Calculations on a (100)-oriented orthorhombic CdHg3ZnTe5 surface [Imm2] (4.5 Å thick film) with r²SCAN yield a surface energy of 0.2 J/m2.
Calculations on a (11-20)-oriented rhombohedral Mg2Au4AgAl surface [R-3m] (6.8 Å thick film) with HSE (remark: doubtful: it includes the strain energy of another functional's geometry) yield a surface energy of 0.9 J/m2.
With r²SCAN, we obtain for a (110)-oriented orthorhombic SnGe2 surface [Imma] (9.9 Å thick hydrogen-passivated film) an electron affinity of 3.5 eV.
With HSEsol, we obtain for hexagonal Mg4IrRhSn2 [P-6m2] a density of states within about 0.4 eV of the Fermi level of 0.325 states/eV per atom.
Calculations on Sb on the Si site (site 1 of 2) in trigonal Ti2SiMoC4 [P3m1] (1 of 6 replaced) with LDA (remark: doubtful: it includes the strain energy of another functional's geometry) yield a substitution energy of 2.3 eV.
With r²SCAN, we obtain for the (100) surface of VTaC2 [C2/m] (19.4 Å film) a mean distance to the nearest neighbour of 2.088 Å, a distance between the film's outermost nuclei of 17.46 Å and a shortest distance between two atoms of 1.943 Å.
With TM, we obtain for a neutral I-on-Mg antisite defect (site 1 of 2) in rhombohedral Mg2AgO6I [R3] (40-atom cell, chemical potentials of the pure elements) (remark: doubtful: it includes the strain energy of another functional's geometry) a formation energy of 7.4 eV.
Calculations on tetragonal Zr3Se2 [I4/mmm] with PET-MAD-S 1.6 (machine-learned potential) yield a formation energy of -1.2 eV/atom.
Calculations on the (100) surface of AlHfNbO6 [P42nm] (4.7 Å film) with GGA-PBEsol yield an ionization energy of 7.6 eV.
Calculations on a neutral Zn-on-Pt antisite defect (site 2 of 5) in tetragonal Pt12AgZn3 [P4/mmm] (32-atom cell, chemical potentials of the pure elements) with r²SCAN yield a formation energy of -0.7 eV.
Calculations on inverse Heusler Mn2CoGe [F-43m] with GGA-PBEsol (remark: doubtful) yield a lattice constant a of 5.648 Å, a density of 8.899 g/cm³, a mean distance to the nearest neighbour of 2.446 Å and a mean distance from Mn to its 8 nearest neighbours of 2.446 Å. Experiment gives it a = 5.8 Å (polycrystal, powder XRD).
Calculations on Al on the Ge site in inverse Heusler Fe2CoGe (1 of 8 replaced) with MACE-MPA-0 (machine-learned potential) yield a substitution energy of -0.7 eV.
Calculations on tetragonal NbV4Mn5 [P4/mmm] with HSEsol yield a density of states within about 0.2 eV of the Fermi level of 0.186 states/eV per atom.
With GAM, we obtain for monoclinic CaIn2Te3S [C2] a hole mass (harmonic mean over directions) of 0.581 m_e.
Calculations on a (110)-oriented L21 ZrCo2Al surface (10.6 Å thick film) with EAM (force field) yield a surface energy of 1.7 J/m2.
Calculations on I on the Br site (site 3 of 4) in rhombohedral Sc7CBr12 [R3] (1 of 24 replaced) with MS1 (remark: doubtful: it includes the strain energy of another functional's geometry) yield a substitution energy of 0.7 eV.
With r²SCAN, we obtain for a neutral Fe-on-Al antisite defect in rhombohedral Y2Fe3Al [R-3m] (24-atom cell, chemical potentials of the pure elements) a formation energy of 0.7 eV.
Calculations on a neutral Cs vacancy (5-fold site) in Cs2TeOF4 [Cmcm] (32-atom cell) with GGA-PBEsol yield a calculated widest gap near the Fermi level of 5.074 eV and a calculated gap between filled and empty levels of 0.000 eV.
Calculations on triclinic MgMn2P2O8F2 [P-1] with WC yield a largest spin moment on one atom of 3.550 μB.
Calculations on a neutral Zr-site vacancy in monoclinic Hf2Zr2Co2In5 [P2/m] (calculated in a cell of 33 atoms) with r2SCAN+rVV10 yield a density of states within about 0.4 eV of the Fermi level of 0.548 states/eV per atom.
With PBEsol+SOC, we obtain for EuHg [Pm-3m] a density of states within about 0.2 eV of the Fermi level of 2.070 states/eV per atom, a largest spin moment on one atom of 6.518 μB and a largest orbital moment on one atom, in size of 0.347 μB.
With HSE12s, we obtain for the (100) surface of HfO2 [Pmn21] (5.1 Å film) a calculated band gap of 4.3 eV. Measurements on bulk HfO2 (phase not stated) find a band gap of 5.68 eV.
Calculations on rhombohedral CdInPS [R3m] with GGA-PBEsol yield a formation energy of -0.4 eV/atom.
With PBE0-1/3, we obtain for MgIn2Se2Te2 [C2] a bulk modulus of 27 GPa.
With r2SCAN+rVV10, we obtain for a (100)-oriented monoclinic Pd3InSn surface [C2/m] (19.4 Å thick film) a surface energy of 1.2 J/m2.
Calculations on a neutral Cu-site vacancy (site 3 of 4) in triclinic Mg3YCu8 [P1] (calculated in a cell of 36 atoms) with MS-B86bl yield a density of states within about 0.4 eV of the Fermi level of 0.450 states/eV per atom.
Calculations on orthorhombic Nb8RuAl3C4 [Imm2] with PET-OMat-S (machine-learned potential) yield a bulk modulus of 177 GPa.
With r²SCAN, we obtain for a sheet of TiTe5 [Cmcm] (2 layers) a density of states within about 0.2 eV of the Fermi level of 0.116 states/eV per atom.
Calculations on orthorhombic Hf2CrN3 [Immm] with N12 yield a density of states within about 0.2 eV of the Fermi level of 0.349 states/eV per atom, a spin polarisation near the Fermi level of -27.47 % and a largest spin moment on one atom of 2.164 μB.
With PBEsol+DMFT, we obtain for a (110)-oriented tetragonal Ni2AgCuIn8 surface [P422] (4.6 Å thick film) a largest lasting moment of a d shell in the paramagnet of 0.076 μB, a largest instantaneous moment of a d shell of 0.974 μB and a mass enhancement of the quasiparticles of 1.105.
With r2SCAN+D4, we obtain for the (100) surface of Ba3LaO4 [I4/mmm] (5.4 Å film) a density of states within about 0.2 eV of the Fermi level of 0.404 states/eV per atom.
Calculations on orthorhombic VHf2NbO8 [Cmm2] with GGA-PBEsol yield a lattice constant a of 6.676 Å, a lattice constant b of 6.717 Å and a lattice constant c of 6.210 Å.